Calculated properties

r2SCAN meta-GGA predicts that the (012) surface of V5GaC2 (Immm) has a surface formation energy of 2.7 J m-2.
HSE06 with independent particles predicts that monoclinic NaBiO2 (C2/c, no. 15) has an ion-clamped IPA dielectric constant computed on HSE06 bands of 4.55 and a linear absorption coefficient at a wavelength of 248 nm from HSE06 hybrid-functional bands of 40.56 per μm.
Boltzmann equation in r2SCAN gives orthorhombic barium yttrium oxide (BaY2O4) (Pnma, no. 62) a Wigner coherence term as a fraction of the total lattice thermal conductivity at 600 K (r2SCAN, Boltzmann transport) of 18.89 %, a ratio of κL in the most conductive direction to that in the least conductive at 600 K (Boltzmann transport, r²SCAN) of 2.32, a κ_lat along the lowest-conductivity axis (T = 600 K, BTE, r²SCAN) of 1.85 W/mK, an average frequency-normalised phonon linewidth at 600 K (Boltzmann transport, r2SCAN) of 4.79 % and a r2SCAN direction-averaged lattice thermal conductivity κL at 600 K of 2.77 W/mK.
r2SCAN+rVV10 gives orthorhombic La2Sn5 (Cmmm, no. 65) an average volume per atom of 28 Å^3/atom. When it is measured, the volume is 27.70 Å³/atom (293 K, diffraction).